{"compound": "Pt", "space_group": "Fm-3m", "system": "+2.4% biaxial strain in the (001) plane, other dimensions held", "method": "GGA-PBEsol", "density of electronic states g(E) within roughly 0.2 eV on either side of the Fermi level [states/eV per atom]": 1.892, "average Fermi velocity [10⁵ m/s]": 4.076, "polarization-averaged intraband plasma energy [eV]": 8.438, "Drude ħω_p (ab-plane component) [eV]": 8.431, "Drude plasma frequency for light polarized along c [eV]": 8.451, "direction-averaged resistivity scaling figure of merit (ρ0λ) [10⁻¹⁶ Ω m²]": 3.605, "experiment": "unstrained Pt (Fm-3m): plasma energy = 6.6 eV (300 K, infrared Drude fit), plasma energy = 5.15 eV (Drude fit by eye to infrared optical constants)"}
{"compound": "kotulskite (palladium monotelluride)", "space_group": "P6_3/mmc, hexagonal", "system": "[0001] axis strained by -3.6%, remaining dimensions unchanged", "method": "GGA-PBEsol", "density of electronic states g(E) within roughly 0.2 eV on either side of the Fermi level [states/eV per atom]": 0.483, "average Fermi velocity [10⁵ m/s]": 6.277, "polarization-averaged intraband plasma energy [eV]": 6.334, "Drude ħω_p (ab-plane component) [eV]": 5.835, "Drude plasma frequency for light polarized along c [eV]": 7.229, "direction-averaged resistivity scaling figure of merit (ρ0λ) [10⁻¹⁶ Ω m²]": 8.980}
{"compound": "RuAl", "space_group": "P3m1", "system": "on the lattice of AgAl", "method": "r²SCAN", "density of electronic states g(E) within roughly 0.2 eV on either side of the Fermi level [states/eV per atom]": 0.673, "average Fermi velocity [10⁵ m/s]": 3.142, "polarization-averaged intraband plasma energy [eV]": 3.577, "Drude ħω_p (ab-plane component) [eV]": 3.979, "Drude plasma frequency for light polarized along c [eV]": 2.594, "direction-averaged resistivity scaling figure of merit (ρ0λ) [10⁻¹⁶ Ω m²]": 14.33}
{"compound": "HfZrC2", "space_group": "I4_1/amd, tetragonal", "method": "AM05", "density of electronic states g(E) within roughly 0.2 eV on either side of the Fermi level [states/eV per atom]": 0.140}
{"compound": "alpha-titanium", "space_group": "P6_3/mmc, hexagonal", "method": "GGA-PBEsol", "remark": "doubtful", "density of electronic states g(E) within roughly 0.2 eV on either side of the Fermi level [states/eV per atom]": 1.130}
{"compound": "Ta2WRu", "space_group": "P4/mmm, tetragonal", "method": "GGA-PBEsol", "density of electronic states g(E) within roughly 0.2 eV on either side of the Fermi level [states/eV per atom]": 0.449, "Hill-averaged shear modulus GH [GPa]": 108.2, "VRH-averaged elastic modulus E [GPa]": 286.5, "elastic stiffness c11 [GPa]": 433.2, "elastic stiffness c12 [GPa]": 208.2, "elastic stiffness c13 [GPa]": 175.2}
{"compound": "LaPd2", "space_group": "P6/mmm, hexagonal", "method": "GGA-PBE", "density of electronic states g(E) within roughly 0.2 eV on either side of the Fermi level [states/eV per atom]": 0.619, "average Fermi velocity [10⁵ m/s]": 4.288}
{"compound": "TiTaAl2", "space_group": "P4/mmm, tetragonal", "method": "GGA-PBEsol", "density of electronic states g(E) within roughly 0.2 eV on either side of the Fermi level [states/eV per atom]": 0.675, "Hill-averaged shear modulus GH [GPa]": 70.49, "VRH-averaged elastic modulus E [GPa]": 181.5, "elastic stiffness c11 [GPa]": 288.0, "elastic stiffness c12 [GPa]": 52.53, "elastic stiffness c13 [GPa]": 98.19}
{"compound": "Ru3Ag", "space_group": "P4/mmm, tetragonal", "method": "r²SCAN", "density of electronic states g(E) within roughly 0.2 eV on either side of the Fermi level [states/eV per atom]": 1.240, "average Fermi velocity [10⁵ m/s]": 3.789, "Hill-averaged shear modulus GH [GPa]": 106.6, "VRH-averaged elastic modulus E [GPa]": 277.1, "elastic stiffness c11 [GPa]": 428.7, "elastic stiffness c12 [GPa]": 122.4}
{"compound": "D03 LaMg3", "method": "rSCAN", "density of electronic states g(E) within roughly 0.2 eV on either side of the Fermi level [states/eV per atom]": 0.464, "average Fermi velocity [10⁵ m/s]": 6.002}
{"compound": "LiAgSb2", "space_group": "P4/nmm", "method": "LAK", "remark": "doubtful", "density of electronic states g(E) within roughly 0.2 eV on either side of the Fermi level [states/eV per atom]": 0.413}
{"compound": "L1₁-ordered PtCu", "system": "pressurized to 5 GPa", "method": "GGA-PBE", "remark": "doubtful", "density of electronic states g(E) within roughly 0.2 eV on either side of the Fermi level [states/eV per atom]": 0.404, "Drude plasma frequency for light polarized along c [eV]": 5.069}
{"compound": "TiMoCu2", "space_group": "P-6m2, hexagonal", "method": "GGA-PBEsol", "density of electronic states g(E) within roughly 0.2 eV on either side of the Fermi level [states/eV per atom]": 0.914, "polarization-averaged intraband plasma energy [eV]": 5.313, "Drude ħω_p (ab-plane component) [eV]": 5.576, "Drude plasma frequency for light polarized along c [eV]": 4.743, "direction-averaged resistivity scaling figure of merit (ρ0λ) [10⁻¹⁶ Ω m²]": 7.609, "(ρλ)_ab [10⁻¹⁶ Ω m²]": 6.758}
{"compound": "AuCu I", "method": "r²SCAN", "density of electronic states g(E) within roughly 0.2 eV on either side of the Fermi level [states/eV per atom]": 0.285, "average Fermi velocity [10⁵ m/s]": 10.72, "polarization-averaged intraband plasma energy [eV]": 8.809, "Drude ħω_p (ab-plane component) [eV]": 8.944, "Drude plasma frequency for light polarized along c [eV]": 8.534, "direction-averaged resistivity scaling figure of merit (ρ0λ) [10⁻¹⁶ Ω m²]": 7.917}
{"compound": "TaRhW2", "space_group": "P4/mmm, tetragonal", "method": "LDA", "density of electronic states g(E) within roughly 0.2 eV on either side of the Fermi level [states/eV per atom]": 1.004, "average Fermi velocity [10⁵ m/s]": 4.313}
{"compound": "anti-CdI2-type tantalum hemicarbide", "system": "pressurized to 6 GPa", "method": "GGA-PBEsol", "density of electronic states g(E) within roughly 0.2 eV on either side of the Fermi level [states/eV per atom]": 0.229, "average Fermi velocity [10⁵ m/s]": 4.417, "polarization-averaged intraband plasma energy [eV]": 3.653, "Drude ħω_p (ab-plane component) [eV]": 3.529, "direction-averaged resistivity scaling figure of merit (ρ0λ) [10⁻¹⁶ Ω m²]": 22.29, "(ρλ)_ab [10⁻¹⁶ Ω m²]": 23.81}